Benchmark for C2H4B2O2 (C2/c)

Volume: lab: 12.36 Å³/atom (diffraction) | calculated: r²SCAN+rVV10 11.39 Å³/atom